DFT results

Ag2Al2Sr (space group P4/nmm, No. 129) by HSE06 → volume 22.3 Å^3/atom
Li2MnSe4Si (space group I-42m, No. 121) by PBEsol → largest local magnetic moment (spin contribution) 4.196 μB
Al4CoCuNb2 (space group R-3m, No. 166) by SevenNet-0 (machine-learned potential) → volume 14.8 Å^3/atom
GaNiPtRh (space group F-43m, No. 216), +2.25% (110) biaxial strain by PBEsol → volume 13.5 Å^3/atom
ordered CoGe0.4Si0.6 (space group P2/m, No. 10) by PBEsol → volume 11.1 Å^3/atom
C38H22 (space group P21/c) by rVV10 → volume 10.3 Å^3/atom [experiment: volume = 10.64 Å³/atom (173 K, diffraction)]
WTaTe4 (space group Cmm2) by HSE06 (remark: doubtful: it includes the strain energy of another functional's geometry) → ΔH_f -0.27 eV atom⁻¹
C2N4Si (space group Pn-3m, No. 224), +1.2% (111) biaxial strain by r2SCAN → photon energy at which the absorption coefficient reaches 10 μm⁻¹ 4.917 eV, 589 nm reflectivity 6.680 %, real part of the complex refractive index at 589 nm 1.697, k (589 nm) 0.000, real part of the complex refractive index at 193 nm 1.682, k (193 nm) 1.241
C7Cr3Mo3N5W6 (space group P1, No. 1) by r²SCAN+SOC → density of electronic states g(E) within roughly 0.4 eV on either side of the Fermi level 0.327 states/eV per atom
V4Mo3 (space group I4/mmm) by PET-OMAD-S (machine-learned potential) → softest optical mode frequency at q = 0 (negative if unstable) 64.29 cm^-1
RuSn2 (space group P4/mmm, No. 123) by OFR2 → density of electronic states g(E) within roughly 0.2 eV on either side of the Fermi level 0.498 states/eV per atom, mean Fermi speed 2.829 10⁵ m/s
CoFeGaRu (space group P-42m, No. 111) by LDA → calculated energy gap 0.00 eV
Ag4Cu4Ru (space group I4/mmm, No. 139) by SOGGA11 → density of electronic states g(E) within roughly 0.2 eV on either side of the Fermi level 0.742 states/eV per atom, spin polarization near the Fermi level -8.69 %, largest local magnetic moment (spin contribution) 0.216 μB
MgHF (space group P4/nmm) by HSE06 → calculated energy gap 2.40 eV
La6O12U (space group R-3, No. 148), (0001) plane strained biaxially by +1.5%, remaining dimensions unchanged by r2SCAN (remark: without LO-TO splitting) → highest Γ-point phonon frequency 676 cm^-1
Al8Au2PdY4Zn (space group Cm, No. 8), +1.5% [001] uniaxial strain by r2SCAN → lattice parameter along the a axis 8.774 Å, cell parameter along the b axis 13.54 Å, unit-cell edge length c 5.663 Å, ρ_calc 6.134 g/cm³, mean nearest-neighbour distance 2.716 Å, minimum first-shell coordination distance d_min of Zn 2.714 Å
La2Au3Al4Ge (space group P-4m2), -1% uniaxial strain along [100] by HSE12+SOC → calculated energy gap 0.00 eV
RuRh2CoAl4 (space group R-3m) by PBEsol → ΔH_f -0.88 eV atom⁻¹
SrAuO2 (space group C2/m) by r2SCAN → volume 15.9 Å^3/atom
LaOsRuSi2 (space group I-4m2, No. 119) by HSE06 (remark: without LO-TO splitting) → highest Γ-point phonon frequency 411 cm^-1
Al3Co4Si (space group P4/mmm, No. 123) by LDA → density of electronic states g(E) within roughly 0.2 eV on either side of the Fermi level 0.629 states/eV per atom, spin polarization near the Fermi level 6.34 %, Voigt–Reuss–Hill shear modulus 91.22 GPa, modulus of elasticity (Hill average) 240.0 GPa, C11 299.6 GPa, C12 173.0 GPa
InPd2Sr (space group Pmma, No. 51), (001) plane strained biaxially by +2%, remaining dimensions unchanged by r2SCAN → density of electronic states g(E) within roughly 0.2 eV on either side of the Fermi level 0.388 states/eV per atom, elastic strain energy 7.930 meV per atom, average in-plane stress (tensile positive) 2.727 GPa
Fe4GaTi3 (space group P4/mmm, No. 123), +4.5% (001) biaxial strain by SCAN → density of electronic states g(E) within roughly 0.2 eV on either side of the Fermi level 0.459 states/eV per atom, elastic strain energy 70.93 meV per atom, average in-plane stress (tensile positive) 19.52 GPa
Zn6TiO8 (space group Fm-3m) by rigid-ion Morse (force field) → volume 9.9 Å^3/atom
Ga3Ru8SiV4 (space group Pmmm, No. 47), -2% [010] uniaxial strain by PBEsol → density of electronic states g(E) within roughly 0.4 eV on either side of the Fermi level 0.555 states/eV per atom, elastic strain energy 5.434 meV per atom, uniaxial stress (tension positive) -6.499 GPa
CoCu2 (space group P-3m1, No. 164), +3% (0001) biaxial strain by r2SCAN → density of electronic states g(E) within roughly 0.2 eV on either side of the Fermi level 0.605 states/eV per atom, mean Fermi speed 4.847 10⁵ m/s, spin polarization near the Fermi level -54.98 %, largest local magnetic moment (spin contribution) 1.983 μB
RuCrSb2 (space group Pmc21), spins parallel by OFR2 → density of electronic states g(E) within roughly 0.4 eV on either side of the Fermi level 0.491 states/eV per atom, spin polarization near the Fermi level -9.69 %, largest local magnetic moment (spin contribution) 2.954 μB
Cr2Re3 (space group P4/mmm, No. 123) by mBEEF → ΔH_f 0.15 eV atom⁻¹
B6N3As2Sb (space group Cm) by PET-MAD-S 1.6 (machine-learned potential) → softest optical mode frequency at q = 0 (negative if unstable) 79.66 cm^-1
HfMo2O8 (space group P-3m1, No. 164) by PBEsol (remark: doubtful: it includes the strain energy of another functional's geometry) → ΔH_f -2.38 eV atom⁻¹
Al4CuIr3 (space group I4/mmm, No. 139), ordered, space group I4/mmm, 50% unlike pairs by SevenNet-l3i5 (machine-learned potential) → ΔH_f -0.80 eV atom⁻¹
InNTi2 (space group P6_3/mmc, No. 194) by PBEsol+DMFT → maximum dynamically screened moment of a d shell in the paramagnetic state 0.090 μB, max. d-shell μ_inst 1.562 μB, quasiparticle mass enhancement 1.206